DFT results

At the DFT (r2SCAN) level, PtSe3Y4 (space group I4/mmm) shows a volume of 24.3 Å³ per atom.
At the DFT (r2SCAN) level, SrZn2SnSi (space group I4mm) shows a volume of 21.8 Å³ per atom.
At the DFT (r2SCAN) level, Ga3In2Zn (space group Cm) shows a volume of 20.4 Å³ per atom.
At the DFT (r2SCAN) level, Cs2NaHgF6 (space group Fm-3m) shows a volume of 18.1 Å³ per atom.
At the r2SCAN+rVV10 level, C4H4N2 (space group Pna21) shows a volume of 9.5 Å³ per atom. Measurements on it find a volume of 10.43 Å³/atom (225 K, diffraction).
According to DFT (r2SCAN), MgPt6V (space group P4/mmm) has a volume of 14.9 Å³ per atom.
At the r2SCAN+rVV10 level, Sr3BiN (space group P63/mmc) shows a volume of 29.1 Å³ per atom.
At the DFT (r2SCAN) level, Y3IrO (space group Cmcm) shows a volume of 20.3 Å³ per atom.
At the DFT (r2SCAN) level, AlCePd (space group P-62m) shows a volume of 21.1 Å³ per atom.
At the DFT (r2SCAN) level, AgCNaO3 (space group C2/c) shows a volume of 12.7 Å³ per atom.
At the DFT (r2SCAN) level, CaGe2Pt (space group Immm) shows a volume of 19.7 Å³ per atom.
At the DFT (r2SCAN) level, Ga3OsTb (space group Pm-3m) shows a volume of 17.4 Å³ per atom. Experiment gives it a volume of 17.54 Å³/atom (diffraction).
According to r2SCAN+U+rVV10, CuFeI2Cl2 (space group C2) has a volume of 30.2 Å³ per atom.
At the r2SCAN+rVV10 level, F2InTl (space group P4mm) shows a volume of 20.2 Å³ per atom.
According to r2SCAN+rVV10, IrNSbSr2 (space group P4/mmm) has a volume of 24.1 Å³ per atom.
According to DFT (r2SCAN), Al3B4O12Pb (space group R32) has a volume of 9.2 Å³ per atom.